Computed values

2H-SnS2 (P-3m1), -2.25% uniaxial strain along [1-100] | PBE+D3(BJ) | shear modulus (Hill average) 23.35 GPa | Young's modulus (Hill average) 57.99 GPa | energy relative to the unstrained cell 4.332 meV/atom | uniaxial stress, positive in tension -2.654 GPa | Poisson's ratio (Hill average) 0.242
LiI (Fm-3m) | PBEsol | shear modulus (Hill average) 15.06 GPa | Young's modulus (Hill average) 37.00 GPa | elastic constant C11 42.76 GPa | elastic constant C12 12.68 GPa | elastic constant C44 15.07 GPa | highest zone-centre vibration of the computed cell 173.1 cm⁻¹ [lab value: shear modulus = 10.89 GPa (rock salt, single crystal, 295 K, Hill average of single-crystal constants, ultrasonic pulse), Young's modulus = 27.45 GPa (NaCl structure, polycrystal, 298 K, Voigt-Reuss-Hill average of single-crystal constants, from single-crystal elastic constants), C11 = 28.5 GPa (NaCl type, 298 K, adiabatic), C12 = 14 GPa (rock salt, single crystal), C44 = 13.5 GPa (300 K)]
antifluorite lithium telluride | PBE | shear modulus (Hill average) 18.59 GPa | Young's modulus (Hill average) 45.04 GPa | elastic constant C11 46.83 GPa | elastic constant C12 15.59 GPa | elastic constant C44 20.88 GPa | highest zone-centre vibration of the computed cell 390.0 cm⁻¹
cubic AgAuCd₂ (Fm3̄m, no. 225) | PET-OMAD-S (machine-learned potential) | shear modulus (Hill average) 17.78 GPa | Young's modulus (Hill average) 50.36 GPa | elastic constant C11 102.3 GPa | elastic constant C12 98.83 GPa | elastic constant C44 51.25 GPa | Poisson's ratio (Hill average) 0.416
trigonal Al₂CNZr₄ (P3̄m1, no. 164) | PET-MAD-S 1.6 (machine-learned potential) | shear modulus (Hill average) 97.26 GPa | Young's modulus (Hill average) 231.4 GPa | elastic constant C11 258.4 GPa | elastic constant C12 57.27 GPa | elastic constant C13 66.00 GPa | elastic constant C33 223.7 GPa
TiS (P63/mmc) | PET-OMAD-S (machine-learned potential) | shear modulus (Hill average) 105.9 GPa | Young's modulus (Hill average) 253.0 GPa | elastic constant C11 221.1 GPa | elastic constant C12 61.50 GPa | elastic constant C13 104.3 GPa | elastic constant C33 289.0 GPa
trigonal strontium digermanide | PET-OMAD-S (machine-learned potential) | shear modulus (Hill average) 26.14 GPa | Young's modulus (Hill average) 66.20 GPa | elastic constant C11 88.71 GPa | elastic constant C12 29.50 GPa | elastic constant C13 34.44 GPa | elastic constant C33 57.67 GPa
tetragonal SiS2 (I-42d), -1.5% biaxial strain in the (001) plane | PBEsol | shear modulus (Hill average) 19.72 GPa | Young's modulus (Hill average) 47.98 GPa | elastic constant C11 55.26 GPa | elastic constant C12 -2.41 GPa | elastic constant C13 28.93 GPa